Sn₃S₅Se (No. 156), +1% [112̄0] uniaxial strain / PBE+D3(BJ) / V/N 23 Å³/atom
NiCdO₂ (No. 47) / GGA-PBE (remark: doubtful: the gap is so narrow that the bands may be crossed or inverted) / theoretical band gap 0.1 eV
ordered LiTa₀.₅Nb₀.₅O₃ (No. 146), under biaxial strain of +1% in the (0001) plane / GGA-PBEsol / V/N 11 Å³/atom
Ge3Si3N8 (Pm), +1.5% shear strain between [100] and [010] / GGA-PBE / conduction-band effective mass 0.40 m₀
Sb₂Se₂Te, freestanding sheet / HSE06@PBE / theoretical direct gap E_g,dir 1.381 eV
Fe5Co4Ni (R-3m), +2.25% biaxial strain in the (0001) plane, other dimensions held / MACE-MPA-0 (machine-learned potential) / elastic strain energy 17.30 meV atom⁻¹ / average in-plane stress (σ_xx + σ_yy)/2 (tensile > 0) 10.06 GPa
Bi₂Se₃, freestanding sheet / WC / hole effective mass (harmonic mean over directions) 0.972 m₀
SnZr₃O₈ (No. 148) / TPSS (remark: doubtful: it includes the strain energy of another functional's geometry) / formation energy -3.0 eV per atom
cubic Li3Bi (Fm-3m) / PET-OMat-S (machine-learned potential) / formation energy -0.5 eV per atom; vs observed: formation enthalpy -230 kJ/mol, or -0.6 eV/atom (298 K, thermochemical tables)
Cs3Tl2Cl5 (P4/mmm) / GGA-PBE / V/N 34 Å³/atom
In₂Cu (No. 38), pressure: 0.5 GPa / GGA-PBEsol / lattice constant a 4.204 angstrom / unit cell dimension b 3.055 angstrom / c-axis length 19.87 angstrom / ρ 7.631 g/cm³ / mean nearest-neighbour distance 2.735 angstrom / d_min(In–first shell) 2.605 angstrom
Sn2S2SeTe (P3m1), +1.5% biaxial strain in the (0001) plane, other dimensions held / PBE+D3(BJ) / mean nearest-neighbour distance 2.720 angstrom / d_min(Te–first shell) 2.931 angstrom / longest Te–X distance (X = first-shell neighbor) 2.931 angstrom
ordered Hf₀.₇₅Ti₀.₂₅S₂ (No. 115) / vdW-DF-cx / hole effective mass (harmonic mean over directions) 0.284 m₀
GaBi₃Se₃Te₃, freestanding sheet / GGA-PBE / mean nearest-neighbour distance 2.831 angstrom / thickness d from the bottommost to the topmost atom 7.347 angstrom / lattice constant a 4.168 angstrom / unit cell dimension b 7.411 angstrom / mean bond length between the Ga site and its 6 nearest neighbours 3.008 angstrom
Ruddlesden–Popper Sn₂Ba₃O₇ / optB88-vdW / formation energy -2.6 eV per atom
PbSnNb2O6 (P4/mmm), +1.6% biaxial strain in the (100) plane / GGA-PBE / D(E) averaged from about 0.2 eV below to about 0.2 eV above E_F 0.422 states/eV per atom
NaCl-type TmSb / GGA-PBEsol (remark: doubtful: the run may have ended in a false, metastable or unconverged electronic or spin state) / D(E) averaged from about 0.2 eV below to about 0.2 eV above E_F 6.301 states/eV per atom / average Fermi velocity 0.639 10⁵ m/s / spin polarization near the Fermi level -91.59 % / largest single-site spin moment (m_max) 1.428 Bohr magnetons
Mn₂BaAs₂ (No. 139), under biaxial strain of -0.5% in the (001) plane / LDA / largest single-site spin moment (m_max) 2.835 Bohr magnetons; vs observed: unstrained Mn2BaAs2 (tetragonal ThCr2Si2-type, I4/mmm): ordered moment 3.88 μB (for Mn, 10 K, neutron powder diffraction)
Hf₂MgO₅ (No. 63) / GGA-PBEsol / conduction-band effective mass 0.48 m₀
wurtzite InAs (No. 186) / GFN1-xTB (tight binding) / energy relative to the P4/mmm phase -84.05 meV atom⁻¹
Sr3SiS (P3m1) / r²SCAN+SOC / theoretical direct gap E_g,dir 0.930 eV
M'-YTaO4 (P2/c), -2% uniaxial strain along [001] / GGA-PBEsol / longest Y–X distance (X = first-shell neighbor) 2.516 angstrom / average strain perpendicular to the loading direction 0.660 %
ZrTiGe2Si2 (F222) / GGA-PBEsol / D(E) averaged from about 0.2 eV below to about 0.2 eV above E_F 0.361 states/eV per atom
CoIrGe (No. 194) / GGA-PBE / D(E) averaged from about 0.2 eV below to about 0.2 eV above E_F 0.691 states/eV per atom